We ran G0W0+BSE on Sc2InAlN4 in Pm, #6 (+1% (010) biaxial strain) and found that its refractive index at 589 nm with excitons is 2.622. When TaNbSe in P4/nmm, #129 is calculated with HSE06+D3(BJ), the calculated band gap is 0.00 eV. We ran r2SCAN+SOC on SrAl2 in I41/amd, #141 and found that its volume is 27.6 Å³ per atom. We ran BLYP+D3(BJ) on RbNaZnS2 in C2/c, #15 and found that its hole mass (harmonic mean over directions) is 1.161 m_e. When NaCa2SbO in P4/mmm, #123 is calculated with WC, the calculated band gap is 0.69 eV. When Zn4SiGeO8 in F-43m, #216 is calculated with r²SCAN, the mean electron mass is 0.29 electron masses. We ran WC on ScInN2 in P-4m2, #115 and found that its mean electron mass is 0.27 electron masses. We ran MS0 on PtZnAg2 in P4mm, #99 and found that its energy of formation is -0.18 eV per atom. We ran r²SCAN on ZrRuFePb in F-43m, #216 (fixed ZrRuFeSn cell) (remark: without LO-TO splitting) and found that its top optical phonon is 228 cm⁻¹. When Rb4I3BrF4 in Amm2, #38 (+1.5% uniaxial strain parallel to [001]) is calculated with GGA-PBEsol, the static permittivity is 9.8. When Ti6Sc2O in P-3m1, #164 is calculated with GGA-PBEsol, the bulk modulus is 108 GPa. In the lab, CO2 (Pa-3) at ambient pressure shows a volume of 14.82 Å³/atom (150 K, diffraction). We ran PET-OMAD-S+D3(BJ) (machine-learned potential) on CO2 in R-3c, #167 (under 3 GPa) and found that its volume is 11.7 Å³ per atom. When Mg2LaAg in F-43m, #216 is calculated with optPBE-vdW, the density of states within about 0.2 eV of the Fermi level is 0.611 states/eV per atom, the mean Fermi velocity is 3.498 10⁵ m/s, the shear modulus (Hill average) is 16.37 GPa, the Young's modulus (Hill average) is 43.78 GPa, the elastic constant C11 is 61.35 GPa and the elastic constant C12 is 36.67 GPa. We ran GGA-PBEsol on NaLu2NbO6 in R3, #146 and found that its elastic constant C33 is 152.4 GPa, its elastic constant C44 is 52.61 GPa, its Poisson's ratio (Hill average) is 0.280, its longitudinal speed of sound in a polycrystal is 5.075 km/s, its transverse speed of sound in a polycrystal is 2.803 km/s and its elastic Debye temperature is 395.0 K. We ran r²SCAN on BaAg2TiF8 in P2/m, #10 (-0.75% (100) biaxial strain) (remark: without LO-TO splitting) and found that its top optical phonon is 591 cm⁻¹. We ran PET-OMAD-S (machine-learned potential) on GaAlAsBi in Pmc21, #26 and found that its lowest optical phonon at the zone centre (negative if imaginary) is 34.56 cm⁻¹, its mean lattice thermal conductivity at 300 K is 6.823 W/(m K) and its mean lattice thermal conductivity at 300 K with a single isotope of each element is 6.849 W/(m K). When Ba3CaAu in Pm-3m, #221 is calculated with MACE-MPA-0 (machine-learned potential), the volume is 54.5 Å³ per atom. As measured, SiO2 (P42/mnm) has an optical gap of 8.75 eV (single crystal, 290 K, optical absorption threshold). When beta-cristobalite SiO2 in I-42d is calculated with r2SCAN0, the calculated smallest direct gap is 8.663 eV. When MgTi2O4 spinel in Fd-3m, #227 (+1% (110) biaxial strain) is calculated with r²SCAN, the volume is 10.9 Å³ per atom. When Cd6Te5S in I222, #23 is calculated with TASK, the calculated band gap is 1.25 eV. We ran r²SCAN on AuCoTe2 in P63/mmc, #194 and found that its energy of formation is -0.07 eV per atom. When Y4SbP2Se in P2/m, #10 (fixed Y4AsP2Se cell) is calculated with r²SCAN (remark: without LO-TO splitting), the top optical phonon is 317 cm⁻¹. When Ti2ZnGe in I4/mmm, #139 is calculated with HSE12 (remark: without LO-TO splitting), the top optical phonon is 308 cm⁻¹. When Ba6MgZnS8 in R32, #155 is calculated with HISS+SOC, the lowest optical phonon at the zone centre (negative if imaginary) is 59.45 cm⁻¹. When AsOF in P-1, #2 (under 4 GPa) is calculated with r2SCAN+D3(BJ), the longest distance from F to its first shell of neighbours is 1.775 Å and the change in volume is -15.88 %. When CsNa2LaI6 in R3 is calculated with GGA-PBEsol (remark: without LO-TO splitting), the top optical phonon is 153 cm⁻¹. When unstrained Ba2LaRuO6 (P-1) is measured, the ordered moment is 1.96 μB (powder, for Ru, neutron diffraction). When Ba2LaRuO6 in R-3, #148 (+2% uniaxial strain parallel to [11-20]) is calculated with GGA-PBEsol (remark: not the ground state), the largest spin moment on one atom is 1.664 μB, the energy relative to the unstrained cell is 1.874 meV/atom and the uniaxial stress, positive in tension is 2.250 GPa. Experimentally, CuI (F-43m) at ambient pressure has a volume of 27.74 Å³/atom (diffraction). When gamma-CuI (under 1 GPa) is calculated with DFT-LDA, the volume is 24.9 Å³ per atom. We ran SCAN on Ba2IrPtO6 in Fm-3m, #225 (remark: not the ground state; doubtful: a missing or small moment may come from starting with too little spin, or none) and found that its net moment is 0.00 μB per atom. As measured, Mg3NF3 (Pm-3m) has a volume of 10.71 Å³/atom (diffraction). When Mg3NF3 in Pm-3m is calculated with r²SCAN, the volume is 10.5 Å³ per atom. We ran r²SCAN on TaW2NbP4 in P-6m2, #187 and found that its volume is 15.1 Å³ per atom. We ran r²SCAN on VRu2Zn in P4/mmm, #123 (-1% uniaxial strain parallel to [110]) (remark: without LO-TO splitting) and found that its top optical phonon is 272 cm⁻¹.